## rhombohedral Sc4RhPdGa2 [R-3m], W dopant on a Sc site (W_Sc) (next to 4 Ga, 3 Pd and 1 Rh), 1 in 16
r²SCAN+SOC results
remark: doubtful: it includes the strain energy of another functional's geometry
substitution energy: 2.6 eV

## hexagonal Ni5Si [P-62m]
SevenNet-0 (machine-learned potential) results
elastic constant C44: 41.04 GPa
Poisson's ratio (Hill average): 0.391
longitudinal speed of sound in a polycrystal: 5.545 km/s
transverse speed of sound in a polycrystal: 2.348 km/s
elastic Debye temperature: 358.3 K

## monoclinic AgCrO3F [C2/m], atomically thin sheet, 2 layers
r²SCAN+rVV10 results
ionization energy: 7.6 eV

## 1T-HfS2, atomically thin sheet, 1 layer
LDA results
calculated band gap: 1.2 eV
experiment: bulk HfS2 (1T octahedral layered, P-3m1): band gap = 1.96 eV

## monoclinic ZrTe2 [C2/m]
r²SCAN+SOC results
density of states within about 0.4 eV of the Fermi level: 0.261 states/eV per atom

## trigonal CsKSeF6 [P312], neutral H interstitial defect (H_i), 27-atom cell
LDA results
net spin moment of the cell: 1 μB
largest spin moment on one atom: 0.242 μB

## tetragonal AcZnPO [P4/nmm], (100) surface, 18.3 Å film
HSE06 results
calculated smallest direct gap: 1.642 eV

## Rb2ZrBr6, (111)-oriented slab, about 12 Å thick (on the ordered crystal's own axes), with Tl for the outermost Rb
PBEsol+SOC results
electron affinity: 4.1 eV

## monoclinic ThZrTiO6 [Cm], (010) surface, 3.9 Å film
HSE06 results
calculated smallest direct gap: 5.445 eV

## monoclinic Zr5NbC6 [C2/m]
r²SCAN results
lattice constant a: 5.719 Å
lattice constant b: 9.902 Å
lattice constant c: 5.716 Å

## NaHgSe [C2/m], (010) surface, 13.4 Å film
HSE12 results
ionization energy: 5.5 eV

## tetragonal BaAuNiSn2 [P4/nmm]
HSE06 results
calculated band gap: 0.0 eV

## trigonal Mg3RhAg2 [P-3m1], (10-10) surface, 3.9 Å film
PBEsol results
surface energy: 1.2 J/m2

## monoclinic In4GaP2As3 [C2]
r²SCAN results
calculated smallest direct gap: 0.586 eV

## orthorhombic CoPdNi6 [Cmmm], Cu dopant on a Ni site (Cu_Ni) (site 3 of 3), 1 in 24
r²SCAN results
lattice constant a: 5.034 Å
lattice constant b: 7.062 Å
lattice constant c: 5.052 Å
mean distance from the doped site to its 12 nearest neighbours: 2.510 Å
change in volume per atom: 0.252 %

## orthorhombic Sn2Ge3SeTe4 [Imm2], (100) surface, 8.4 Å film
r²SCAN results
calculated smallest direct gap: 0.419 eV

## orthorhombic La2Pd4InAl3 [C222], neutral Pd vacancy (V_Pd) (site 2 of 3), 30-atom cell, from the pure elements
PBEsol results
formation energy: 1.6 eV

## orthorhombic BaLa2O4 [Cmcm], neutral La vacancy (V_La), 28-atom cell, from the pure elements
r²SCAN+D3(BJ) results
formation energy: 12.5 eV

## orthorhombic SrPtZn [Pnma], Ga dopant on a Pt site (Ga_Pt), 1 in 8
PBEsol results
density of states within about 0.4 eV of the Fermi level: 0.444 states/eV per atom

## PtPd4 [I4/m], (110) surface, 13.0 Å film
MS-PBEl results
work function: 4.6 eV

## Ge4Sn2SeTe5 [Cm]
r²SCAN results
remark: doubtful
mean electron effective mass: 0.22 m_e

## hexagonal TaNi3 [P63/mmc], Nb dopant on a Ta site (Nb_Ta), 1 in 6
optB88-vdW results
density of states within about 0.4 eV of the Fermi level: 0.534 states/eV per atom

## trigonal Ga5Al3N6As2 [P3m1], S dopant on an As site (S_As) (next to 4 Ga), 1 in 6
r²SCAN results
lattice constant a: 3.268 Å
lattice constant c: 22.88 Å
mean distance from the doped site to its 4 nearest neighbours: 2.475 Å
change in volume per atom: -1.796 %

## τ4-FeAl3Si2 [Pbcn]
MS-B86bl results
density of states within about 0.4 eV of the Fermi level: 0.263 states/eV per atom